In<sub>2</sub>GaAlAs<sub>4</sub> in Pm | SevenNet-l3i5 (machine-learned potential) | mean atomic volume 26.6 Å³/atom
Ba<sub>2</sub>ZrPbO<sub>6</sub> in Fm-3m, (001)-plane biaxial strain: -3%, cell clamped out of plane | GGA-PBE | mean distance to the closest neighbouring atom 2.237 Å | d<sub>min</sub>(O–first shell) 2.041 Å | first-shell O bond distance (max.) 2.187 Å
HfWO<sub>5</sub> in Pmm2, (001) in-plane biaxial strain of -1% | r²SCAN | first-shell O bond distance (max.) 2.092 Å | strain perpendicular to the (001) plane 0.390 %
ZrTiN<sub>2</sub> in P-6m2, (0001) in-plane biaxial strain of -0.75% | GGA-PBEsol (remark: doubtful) | ⟨v<sub>F</sub>⟩ 4.343 10⁵ m/s
NbWO<sub>4</sub> in I-4m2, (001)-plane biaxial strain: +2.4%, cell clamped out of plane | r²SCAN | density of states within about 0.2 eV of the Fermi energy 0.261 states/eV per atom | E(ε) − E(0) 30.26 meV per atom | average in-plane stress (tensile positive) 17.08 GPa
Sn2CGe in P3m1, +2% uniaxial strain along [0001] | GGA-PBE | mean transverse strain ε<sub>trans</sub> -0.463 %
SrMn<sub>3</sub>Fe<sub>4</sub>O<sub>12</sub> in Immm | PBE+U | total magnetic moment per atom 0.18 μ_B/atom
ZrSnS4 in P-3m1, on the lattice of ZrSnSe4 | LDA (VWN) | calculated band gap E<sub>g</sub> 0.87 eV
GeSSe in P1 | PBE+D3(BJ) | calculated band gap E<sub>g</sub> 1.78 eV
La<sub>2</sub>LuAlO<sub>6</sub> in R3 | mBJ | calculated band gap E<sub>g</sub> 4.39 eV
W<sub>2</sub>MoO<sub>9</sub> in P4/mmm, at a pressure of 6 GPa | GGA-PBE | a-axis length 3.798 Å | unit-cell parameter c 11.39 Å | ρ 6.142 g/cm³ | mean distance to the closest neighbouring atom 1.897 Å | d<sub>min</sub>(W–first shell) 1.899 Å | first-shell W bond distance (max.) 1.903 Å
Mg<sub>7</sub>La in P4/mmm, (001)-plane biaxial strain: +2%, cell clamped out of plane | PBE+SOC (remark: doubtful: it includes the strain energy of another functional's geometry) | E(ε) − E(0) -0.094 meV per atom
Au<sub>3</sub>Ag<sub>2</sub>In<sub>2</sub>Sn<sub>3</sub> in Pm | GGA-PBEsol | formation energy -0.06 eV per atom
AuSn2 in I4/mmm, -2.4% biaxial strain in the (001) plane | PET-MAD-S 1.6 (machine-learned potential) | mean atomic volume 23.1 Å³/atom; vs observed: unstrained AuSn2 (Pbca): volume 23.72 Å³/atom (diffraction)
SnGeO<sub>4</sub> in Cmmm | CHGNet 0.3.0 (machine-learned potential) | mean atomic volume 11.2 Å³/atom
Cd<sub>4</sub>Zn<sub>2</sub>S<sub>5</sub>Te in P3m1 | PET-MAD-S 1.6+D3(BJ) (machine-learned potential) | formation energy -0.82 eV per atom